crystal; symmetry; case; theory; remark; maximum local spin moment [μB]; observed
akimotoite (MgSiO3); R-3; Ru substituting for Si, 1 in 14; r2SCAN; doubtful; 1.287; -
orthorhombic EuCoO3; Pnma; -; HSE06; -; 5.961; -
monoclinic CeY3S6; P2_1/m; (010) face, d_slab = 3.9 Å; r2SCAN; -; 1.001; -
tetragonal RbNa2NiO2; I4/mmm; (100) face, d_slab = 9.3 Å; HISS; -; 0.947; -
cubic Rb2CdNiF6; Fm-3m; -; r²SCAN+rVV10; not the ground state; 1.751; -
orthorhombic Eu2OI2; Ibam; -; SOGGA11; doubtful; 6.576; -
double perovskite Ca2FeOsO6; -; -; TM; doubtful; 1.030; -
monoclinic VNbO4; C2/m; (001) face, d_slab = 12.5 Å; HSE06; -; 1.607; -
InCdTiCl6; P312; (11-20) surface, 6.6 Å film; r2SCAN; -; 0.820; -
monoclinic MnSe2O5; C2/c; (001) face, d_slab = 10.2 Å; LDA; -; 4.781; -
orthorhombic NaNiO2; Pmmn; (100) face, d_slab = 7.0 Å; HSE12; -; 1.631; -
orthorhombic KO2Cl; Cmcm; Se substituting for Cl (Se(Cl)), substitution level 1/8; r2SCAN; doubtful: the result may have an error that comes from the set-up or the analysis; 0.182; -
trigonal BaFeO6I; P312; (11-20) face, d_slab = 5.2 Å; HSE12s; not the ground state; 2.883; -
tetragonal Sr2MnTe2F2; P-4m2; -; mBEEF; -; 4.341; -
monoclinic TiVO4; P2_1/m; (010) face, d_slab = 9.2 Å; r2SCAN; -; 0.815; -
rhombohedral LiSc2NbO6; R3; Ti substituting for Nb (Ti(Nb)), substitution level 1/4; r2SCAN; doubtful: differences from other cells or methods may come from unequal k-meshes, smearings or other settings; 0.267; -
orthorhombic K3Ta2NbO9; Cmmm; neutral O vacancy (V(O)) (site 2 of 4), 30-atom simulation cell; HLE16; -; 0.714; -
KFeMo2O8; P-3m1; (10-10) surface, 9.8 Å film; r2SCAN; -; 2.886; -
hexagonal Gd2O3; P-3m1; -; TASK; -; 6.744; -
rhombohedral LiRhF6; R-3; Fe substituting for Rh (Fe(Rh)), substitution level 1/4; r2SCAN; -; 2.482; -
K2NaCuF6 elpasolite; -; -; DD-RSH-CAM; not the ground state; 1.515; -
trigonal BaVRuO6; P312; (11-20) face, d_slab = 10.2 Å; r2SCAN; not the ground state; 1.234; -
rhombohedral AlCl3; R-3; neutral Li at an interstitial site (Li(i)), 32-atom simulation cell; r²SCAN+rVV10; -; 0.063; -
Ta2VO6; P42/mnm; -; mTASK; not the ground state; 2.664; -
rhombohedral SrNi2As2O8; R-3; -; r2SCAN; -; 1.687; -
Cd4FeOSe4; I-4; -; TPSS; -; 3.302; -
hexagonal CsMnBr3; P6_3/mmc; -; Hartree-Fock; not the ground state; 4.801; ordered moment = 3.5 μB (CsNiCl3 type, for Mn, 4.5 K)
cubic Cs2UBr6; Fm-3m; -; rVV10+U; -; 1.971; -
orthorhombic K4Ag2SbBi; Amm2; neutral Sb vacancy (V(Sb)), 32-atom simulation cell; HSE12; -; 0.045; -
Mn2As2O7; C2/m; (110) surface, 15.7 Å film; PBEsol; "not the ground state; doubtful: the result may have an error that comes from the set-up or the analysis"; 4.295; -
monoclinic K6Fe2O5; Cm; -; PBEsol; -; 2.978; -
mullite-type Bi2Fe4O9; -; -; r2SCAN; not the ground state; 4.080; ordered moment = 3.73 μB (single crystal, for Fe, 15 K, single-crystal neutron diffraction)